{"formula": "O₄TiV", "sg": "P2₁/m", "case": "(010) face, 5.5 Å slab", "xc": "DFT-r2SCAN", "calculated bandgap energy [eV]": 0.34}
{"formula": "Ni₅PdSe₈", "sg": "I4̄m2", "case": "neutral Ni vacancy (4-fold site), 28-atom supercell, referenced to the pure elements", "xc": "rVV10", "remark": "doubtful: it includes the strain energy of another functional's geometry", "formation energy E_f [eV]": 0.72}
{"formula": "Al₂Mo₅Ti", "sg": "P4̄m2", "xc": "r2SCAN+SOC", "remark": "doubtful: it includes the strain energy of another functional's geometry", "formation energy from the elements [eV per atom]": -0.29}
{"formula": "L12 Pt3Ag", "sg": "Pm-3m", "case": "Y substituting for Ag, 12.5% Y", "xc": "DFT-HSE06", "D(E) averaged from about 0.4 eV below to about 0.4 eV above EF [states/eV per atom]": 0.665}
{"formula": "ordered In₀.₂Ga₀.₈P₀.₈Sb₀.₂", "sg": "Cm", "xc": "DFT-r2SCAN", "V/N [Å3/atom]": 22.8}
{"formula": "AlC₃Ta₄", "sg": "P6₃/mmc", "xc": "GAM", "D(E) averaged from about 0.4 eV below to about 0.4 eV above EF [states/eV per atom]": 0.316}
{"formula": "Mg₂PbPd₃", "sg": "C2/m", "xc": "DFT-PBEsol", "incompressibility [GPa]": 110}
{"formula": "La2Rh4NiAs3", "sg": "C222", "case": "Au substituting for Rh (site 2 of 3), 1 in 12", "xc": "AM05", "remark": "doubtful: it includes the strain energy of another functional's geometry", "substitution energy E_sub [eV]": 1.27}
{"formula": "Mo₅TaTi₂", "sg": "Fmmm", "xc": "DFT-HSE06", "calculated bandgap energy [eV]": 0.00}
{"formula": "Hf₃N₈TaZr₄", "sg": "P3m1", "xc": "PET-OMat-S (machine-learned potential)", "formation energy from the elements [eV per atom]": -1.68}
{"formula": "Al₂HfMg", "sg": "P4/mmm", "case": "Mg-site Cu, site fraction 1/8", "xc": "PET-OMat-S (machine-learned potential)", "substitution energy E_sub [eV]": -0.30}
{"formula": "Cd₂InO₈Sc₃", "sg": "Cm", "xc": "DFT (LDA)", "remark": "doubtful: it includes the strain energy of another functional's geometry", "formation energy from the elements [eV per atom]": -2.64}
{"formula": "AlCu₂IrSc₄", "sg": "R3̄m", "xc": "optB88-vdW", "D(E) averaged from about 0.4 eV below to about 0.4 eV above EF [states/eV per atom]": 0.635}
{"formula": "I₆SnSr₂", "sg": "R3̄m", "case": "Sn-site Bi, site fraction 1/4", "xc": "rVV10", "substitution energy E_sub [eV]": 1.31}
{"formula": "Al₂La₂Pd", "sg": "C2/m", "xc": "DFT-HSE06", "calculated bandgap energy [eV]": 0.00}
{"formula": "Cu₄K₂Se₉Y₄", "sg": "C2/m", "case": "neutral Cu vacancy (5-fold site), 38-atom supercell, referenced to the pure elements", "xc": "DFT-PBEsol", "remark": "doubtful: it relaxed to a cell whose proportions differ from the given one's by over 8%", "formation energy E_f [eV]": 0.40}
{"formula": "K₂PbSSe", "sg": "P2₁/m", "case": "(010) face, 8.6 Å slab", "xc": "DFT-PBEsol", "calculated minimum direct energy gap [eV]": 1.923}
{"formula": "In₅Pd₆Zn", "sg": "C2/m", "case": "Pd-site Co (next to 7 In, 6 Pd and 1 Zn), site fraction 1/12", "xc": "DFT-HSE06", "remark": "doubtful", "total spin magnetic moment of the cell [μB]": 1.956}
{"formula": "ordered Zr₀.₅Ti₁.₅CS", "sg": "P3m1", "xc": "DFT (LDA)", "D(E) averaged from about 0.2 eV below to about 0.2 eV above EF [states/eV per atom]": 0.242}
{"formula": "InAl3As4", "sg": "P3m1", "case": "(11-20) surface, 8.2 Å film", "xc": "DFT-r2SCAN", "E_surf [J m⁻²]": 0.66}
{"formula": "Ga₂InP₂Sb", "sg": "Cm", "case": "(010) face, 4.1 Å slab", "xc": "DFT-HSE06", "E_surf [J m⁻²]": 0.48}
{"formula": "AsBr₅Cs₂", "sg": "I4mm", "case": "neutral Br vacancy (site 1 of 2), 32-atom host supercell", "xc": "DFT-r2SCAN", "total spin magnetic moment of the cell [μB]": 1}
{"formula": "YRhBi2", "sg": "P4/nmm", "case": "(100) surface, 9.0 Å film", "xc": "DFT-PBEsol", "work function [eV]": 3.81}
{"formula": "HfMoN", "sg": "P4/nmm", "case": "(100) face, 9.5 Å slab", "xc": "optB88-vdW", "remark": "doubtful: it includes the strain energy of another functional's geometry", "E_surf [J m⁻²]": 3.33}
{"formula": "PtSe₃TeV", "sg": "Pm", "xc": "TM", "remark": "doubtful: it includes the strain energy of another functional's geometry", "formation energy from the elements [eV per atom]": -0.50}
{"formula": "AgGaOS", "sg": "P21/c", "case": "(110) surface, 9.2 Å film", "xc": "revTPSS", "VBM depth below vacuum [eV]": 5.79}
{"formula": "Cd2TiO4", "sg": "P4322", "xc": "DFT-PBEsol", "median optical excitation energy [eV]": 5.522}
{"formula": "indium bismuthide", "sg": "Cmce", "case": "neutral Bi-on-In antisite defect, 32-atom host supercell", "xc": "DFT-r2SCAN", "D(E) averaged from about 0.4 eV below to about 0.4 eV above EF [states/eV per atom]": 0.526}
{"formula": "AgAl₃", "sg": "Pmmn", "case": "(100) face, 8.7 Å slab", "xc": "DFT-r2SCAN", "D(E) averaged from about 0.2 eV below to about 0.2 eV above EF [states/eV per atom]": 0.359}
{"formula": "SSeZr", "sg": "Pmn2₁", "case": "ultrathin sheet, 1 ML", "xc": "DFT (LDA)", "calculated bandgap energy [eV]": 0.66, "experiment": "bulk SSeZr (alloy, P-3m1): band gap 1.32 eV (optical absorption)"}
{"formula": "Pb₃SeSn₂Te₄", "sg": "Imm2", "case": "(100) face, 6.7 Å slab", "xc": "DFT-r2SCAN", "E_surf [J m⁻²]": 0.48}
{"formula": "AgSr₈", "sg": "I4/mmm", "case": "(100) face, 6.8 Å slab", "xc": "optB88-vdW", "work function [eV]": 2.67}